Calculated properties

Crystal	Space group	System	Functional	Remark	Result	lab value
R8 Si	R-3	-	LDA	-	bulk modulus B0 89 GPa	bulk modulus = 108 GPa (Si-XII (r8), pressure derivative fixed at 5, compression)
10H-ZnS	P63mc	-1.2% uniaxial strain along [0001]	SevenNet-0 (machine-learned potential)	-	atomic volume 20.1 Å³/atom	unstrained ZnS (10-layer polytype, P63mc): volume = 19.76 Å³/atom (diffraction)
In5GaAlN7	R3m	-1.2% biaxial strain in the (0001) plane	MACE-MPA-0 (machine-learned potential)	-	atomic volume 14.4 Å³/atom	-
tungsten trisulfide (WS3)	Imma	+2% biaxial strain in the (010) plane	GFN1-xTB (tight binding)	-	density of states N(E) averaged over approximately EF ± 0.2 eV 0.551 states/eV per atom; energy relative to the unstrained structure 9.155 meV per atom; mean in-plane stress σ∥ (positive = tensile) 3.328 GPa	-
marcasite iron disulfide	-	-	r2SCAN	-	calculated density 4.927 g/cm³; average distance from each atom to its closest neighbor 2.220 Å; a 4.431 Å; b-axis lattice constant 5.401 Å; c 3.379 Å; average S-site bond length (4 nearest neighbors) 2.234 Å	density = 4.92 g/cm³ (orthorhombic), a = 4.445, b = 5.425, c = 3.386 Å (diffraction, on the paper's own axes)
Ga6Te3Se2S	-	two-dimensional (2D) nanosheet, +2% biaxial strain in its plane	HSE06@PBE	-	calculated direct band gap 2.004 eV	-
Cu6ZnGe	P-6m2	-0.8% biaxial strain in the (0001) plane	PBEsol	-	a 5.116 Å; c 4.214 Å; calculated density 9.026 g/cm³; average distance from each atom to its closest neighbor 2.545 Å; shortest center-to-vertex distance in the Ge coordination polyhedron 2.558 Å; first-shell Ge bond distance (max.) 2.582 Å	-
Re2SSe3	P3m1	-	LDA	-	density of states N(E) averaged over approximately EF ± 0.2 eV 0.724 states/eV per atom	-
Sr2OCl2	Cmmm	-	revPBE	-	calculated direct band gap 3.906 eV	-
SnPb3S4	Pm-3m	on the lattice of SnPb3Se4	PBEsol	-	lowest optical phonon frequency at Γ (imaginary shown as negative) -121.7 1/cm	-
Al2Ga2N3As	Cm	-	PBE	-	formation enthalpy -0.46 eV/atom	-
InTe	R3m	-	TASK	-	calculated direct band gap 1.122 eV	InTe (tetragonal TlSe-type, I4/mcm): band gap = 0.4 eV (77 K, scanning tunnelling spectroscopy)
Bi2RuFeO6	R3	+2% biaxial strain in the (0001) plane, other dimensions held	PBEsol	doubtful: the average over energy may be far from the value at the Fermi level itself, and can even change the other way	density of states N(E) averaged over approximately EF ± 0.2 eV 0.703 states/eV per atom	-
HfSiC2	P3m1	-	PBE	-	formation enthalpy -0.13 eV/atom	-
BiSbS3	-	two-dimensional (2D) nanosheet	PBEsol	doubtful	conduction band minimum below the vacuum level 5.27 eV	-
NaAlAsI	Fmmm	-	PBE	-	first-shell Na bond distance (max.) 3.517 Å	-
B13C2	R-3m	+1.5% biaxial strain in the (10-10) plane	PBEsol	-	density of states N(E) averaged over approximately EF ± 0.4 eV 0.212 states/eV per atom	-
SnZnS2	P4mm	-	LDA	-	⟨vF⟩ 4.329 10⁵ m/s	-
Ga6P5As	Pmm2	+1.6% biaxial strain in the (100) plane, other dimensions held	GFN1-xTB (tight binding)	-	energy relative to the unstrained structure 5.649 meV per atom; mean in-plane stress σ∥ (positive = tensile) 2.401 GPa	-
HgCdSSe	Pmm2	-	LDA	without LO-TO splitting	ω_max(Γ) 260 1/cm	-
MnAl	Pm-3m	on the lattice of MnFe	PBE	-	net magnetic moment μ 0.91 μB/atom	-
SnGe3Se2S2	Pm	+1.5% biaxial strain in the (001) plane	HSE06@PBE	-	calculated direct band gap 1.586 eV	-
alpha-cristobalite silica	P41212	at 12 GPa	r2SCAN+D4	-	atomic volume 10.3 Å³/atom	SiO2 (P41212) at ambient pressure: volume = 14.36 Å³/atom (301 K, diffraction)
rock-salt zirconium nitride	-	+0.8% biaxial strain in the (001) plane	PET-OMAD-S (machine-learned potential)	-	energy relative to the unstrained structure 2.677 meV per atom; mean in-plane stress σ∥ (positive = tensile) 4.432 GPa	-